Computed values

## CrB-type VB, (001)-plane biaxial strain: +1.5%
WC results
calculated energy band gap: 0.00 eV
measured: unstrained VB (Cmcm): band gap 0 eV (metallic, no gap)

## monoclinic SnGa$_{4}$Se$_{7}$ (Pc, #7), uniaxial [001] strain of +1%
GLLB-SC results
calculated energy band gap: 2.76 eV
measured: unstrained SnGa4Se7 (monoclinic, Pc): band gap 2.55 eV (single crystal)

## β-Mg2P2O7 (C2/m), +1.6% biaxial strain in the (001) plane, other dimensions held
PBEsol results
average distance from each atom to its closest neighbor: 1.638 Å
shortest center-to-vertex distance in the P coordination polyhedron: 1.535 Å
largest P–ligand distance in the first coordination shell: 1.587 Å

## cubic Li$_{2}$O (Fm$\bar{3}$m, #225)
PET-MAD-S 1.6 (machine-learned potential) results
frequency of the lowest Γ-point optical mode (negative values denote imaginary frequencies): 465.2 cm-1

## Ti2CCd (P63/mmc)
PET-OMat-S (machine-learned potential) results
volume per atom: 15.2 Å³ per atom

## zinc-blende GaSb (F$\bar{4}$3m, #216)
PBE results
compression modulus: 45 GPa
measured: bulk modulus 56.1 GPa (4-coordinated)

## LaAlO3 (I4/mcm), +2% biaxial strain in the (001) plane
PBE results
lattice parameter a: 5.495 Å
length of lattice vector c: 7.560 Å
crystal density: 6.223 g/cc
average distance from each atom to its closest neighbor: 2.046 Å
shortest center-to-vertex distance in the Al coordination polyhedron: 1.890 Å
largest Al–ligand distance in the first coordination shell: 1.960 Å
measured: unstrained LaAlO3 (perovskite, R-3c): density 6.532 g/cm³ (from unit-cell volume)

## tetragonal TlAsGe$_{2}$N$_{4}$ (I$\bar{4}$, #82)
SCAN results
mean density of states in a window of roughly ±0.2 eV centred on E$_{F}$: 0.676 states/eV per atom

## monoclinic CoNiSi$_{2}$ (P2$_{1}$, #4), uniaxial [100] strain of -1%
PBEsol results
volume per atom: 10.7 Å³ per atom

## Ga4PAsSb2 (Ama2)
LDA results
crystal density: 5.407 g/cc
average distance from each atom to its closest neighbor: 2.422 Å
lattice parameter a: 8.189 Å
unit-cell parameter b: 8.190 Å
length of lattice vector c: 11.51 Å
mean distance between the gallium site and the 4 closest atoms: 2.506 Å

## GeSi2 (Cm), -0.8% uniaxial strain along [010]
GFN1-xTB (tight binding) results
volume per atom: 24.3 Å³ per atom

## trigonal ordered Si$_{0.5}$Ge$_{0.5}$ (P3m1, #156), (0001)-plane biaxial strain: +0.8%
GFN1-xTB (tight binding) results
frequency of the lowest Γ-point optical mode (negative values denote imaginary frequencies): 48.40 cm-1

## hexagonal Be (P6$_{3}$/mmc, #194), at p = 12 GPa
PET-OMAD-S (machine-learned potential) results
volume per atom: 7.2 Å³ per atom
measured: Be (P63/mmc) at ambient pressure: volume 8.11 Å³/atom (diffraction)

## trigonal Si$_{3}$CGe$_{2}$ (P3m1, #156)
LDA results
compression modulus: 100 GPa

## tetragonal Ti$_{2}$VC$_{3}$ (I4/mmm, #139)
PBEsol results
volume per atom: 9.5 Å³ per atom

## Pb4SSe3 (Imma)
r2SCAN results
directionally averaged hole effective mass (harmonic mean): 0.136 mₑ

## orthorhombic NiFe (Fmmm, #69)
LAK results
net magnetization: 1.77 Bohr magnetons per atom
measured: NiFe (alloy, Fm-3m): saturation moment per atom 1.64 μB (magnetic induction)

## orthorhombic InAl$_{5}$As$_{6}$ (Pmm2, #25)
SevenNet-0 (machine-learned potential) results
G$_{H}$: 29.46 GPa
Hill Young's modulus E$_{H}$: 76.28 GPa
Poisson's ratio (Hill): 0.295
theoretical Vickers hardness (H$_{v}$, empirical model): 4.448 GPa
longitudinal acoustic velocity (polycrystalline average): 5.053 km s⁻¹
transverse elastic wave velocity in the polycrystal: 2.726 km s⁻¹

## trigonal Al$_{5}$InP$_{6}$ (P31m, #157)
PBEsol results
static relative permittivity: 11.1

## orthorhombic TiMoN (Imma, #74)
PET-OMat-S (machine-learned potential) results
volume per atom: 12.1 Å³ per atom

## ordered Sn$_{0.5}$Ge$_{0.5}$O$_{2}$, free-standing 2D crystal, ε = +1.6% along the shortest lattice translation, zero transverse strain
rSCAN results
electron affinity: 5.48 eV

## Bi$_{2}$Se$_{3}$, free-standing 2D crystal
PBE results
electron affinity: 5.11 eV

## CuAu-I ordered In$_{0.5}$Ga$_{0.5}$As, at p = 4.5 GPa
PBEsol results
frequency of the lowest Γ-point optical mode (negative values denote imaginary frequencies): 47.42 cm-1

## monoclinic Sc$_{4}$YAlN$_{6}$ (C2/m, #12)
optB86b-vdW results
calculated energy band gap: 0.23 eV